VMn2Co in Fm-3m, (110) surface, 6.0 Å film / MACE-MPA-0 (machine-learned potential) / surface energy γ 2.20 J/m²
Sn4AlAg3Ca2 in P-4m2, neutral Ca vacancy, 30-atom cell / HISS / average DOS within approximately ±0.4 eV of the Fermi level 0.222 states/eV per atom
Ir2La3Ca2 in C2/m, (110) slab, 3.7 Å film / r2SCAN / electron work function 2.59 eV
IrNi3Mo2Hg2 in I4mm / r2SCAN / speed of sound (shear waves, polycrystal) 2.200 km/s / θD from elastic constants 300.9 K
Fe4Mn in P-1 / MEAM (force field) / atomic volume 11.8 A^3/atom
In8PAs6Sb in Cm, neutral In vacancy (site 3 of 8), 32-atom cell / HSE06 / theoretical largest spacing between adjacent energy levels near the Fermi level 0.305 eV / theoretical energy gap between occupied and unoccupied states 0.000 eV
CuSrAs, slab cut parallel to the (11-20) plane, about 8 Å thick (on the ordered crystal's own axes), with Sb for the outermost As / HISS / EA 3.12 eV
Zn2SiO5 in Imm2, substitutional Ga on the Si site, 1 in 4 / LDA (remark: doubtful: it includes the strain energy of another functional's geometry) / substitutional energy 5.03 eV
MoWTe3Se, 2D sheet / r2SCAN (remark: doubtful) / ionization energy 4.89 eV
Ba2PoMnO6 in Fm-3m, (110) slab, 11.6 Å film / r2SCAN (remark: not the ground state) / EA 3.80 eV
MoTi4C4 in I4/m, (100) slab, 10.1 Å film / PBEsol / surface energy γ 2.80 J/m²
ZrMoTiSe3Te3 in Cm / r2SCAN+rVV10 (remark: doubtful: the cell and its end members may not have kept one structure) / mixing enthalpy with respect to Cm Mo2TiSe3Te3 and Cm Zr2TiSe3Te3 96.83 meV/atom
Pd3LaGe in Imma / PBEsol / E_form -0.72 eV per atom
Ga7P3As3Sb in Cm, neutral Ga vacancy (site 6 of 7), 42-atom cell / HISS (remark: doubtful) / theoretical largest spacing between adjacent energy levels near the Fermi level 0.257 eV / total magnetic moment per cell 1 μ_B / maximum local spin moment 0.393 μ_B
GaS (gallium(II) sulfide) in R-3m, substitutional Ni on the S site, 1 in 14 / PBEsol+DMFT / maximum long-time d-shell magnetic moment in the paramagnetic phase 0.004 μ_B / instantaneous d-shell moment (maximum over sites) 0.593 μ_B
Sn (tin) in Cmcm / PBEsol / atomic volume 37.7 A^3/atom [lab value: Sn (I41/amd): volume 27.05 Å³/atom (diffraction)]
Al2ScLa in Fm-3m, substitutional Ti on the Sc site, 1 in 8 / r2SCAN / cell parameter a 7.171 Å / doped-site bond distance d_avg, averaged over the 8 nearest neighbours 3.033 Å / relative change in mean atomic volume -0.933 %
V2Ti2N in P4/mmm / RPA@r2SCAN (remark: doubtful: it includes the strain energy of another functional's geometry) / mixing enthalpy with respect to Pm-3m Ti4N and Pm-3m V4N -20.11 meV/atom
delta′-dititanium nitride in I41/amd, (101) slab, 3.7 Å film / HISS / theoretical electronic band gap 0.00 eV
ZnSr2PAs in Cmc21, (100) slab, 4.2 Å film / HSE06 / EA 2.19 eV
In3Ga4P2As5 in Cm / r2SCAN / bulk modulus B0 68 GPa
HgSnBi2, (11-20) film, about 9 Å thick ({110} on the underlying cubic axes), with Zn for the outermost Hg / PBEsol / electron work function 4.39 eV
FeCoNi2 in P-3m1 / MEAM (force field) / c44 66.45 GPa / Poisson's ratio (Hill) 0.321 / aggregate compressional wave velocity VP 6.000 km/s / speed of sound (shear waves, polycrystal) 3.079 km/s / θD from elastic constants 458.3 K
Li5PS in P4/mmm, substitutional Ge on the P site, 1 in 8 / AM05 (remark: doubtful) / total magnetic moment per cell 0.251 μ_B / maximum local spin moment 0.071 μ_B
Y3C in R-3m, (11-20) slab, 7.1 Å film / rMS-RPBEl / electron work function 2.69 eV
Hg6CdZn3S4Te6 in Pm / r2SCAN / E_form -0.34 eV per atom
GaAgS2O8 in C2/m / r2SCAN / Voigt–Reuss–Hill shear modulus 28.85 GPa / isotropic Young's modulus in the Voigt–Reuss–Hill (VRH) scheme 73.91 GPa / Poisson's ratio (Hill) 0.281 / aggregate compressional wave velocity VP 4.771 km/s / speed of sound (shear waves, polycrystal) 2.634 km/s / θD from elastic constants 378.6 K
IrLa6Te2 in P31m, neutral Ir antisite on the Te site, 27-atom cell / PBEsol / average DOS within approximately ±0.4 eV of the Fermi level 1.138 states/eV per atom
Pd2SrAs4 in I4/mmm / PBEsol+DMFT / maximum long-time d-shell magnetic moment in the paramagnetic phase 0.024 μ_B / instantaneous d-shell moment (maximum over sites) 0.711 μ_B / quasi-particle mass in units of the bare band mass 1.022
AlIn3P2Sb2 in Pm, substitutional Sn on the P site (next to 1 Al and 3 In), 1 in 8 / PET-OMAD-S (machine-learned potential) / substitutional energy 1.27 eV
Co2Mn2SiGe in P-6m2, (11-20) slab, 4.0 Å film / LDA / total magnetic moment per atom 1.08 Bohr magnetons per atom
ZnZr4Mg in P4/mmm, (110) slab, 6.6 Å film / HSE06 / electron work function 3.75 eV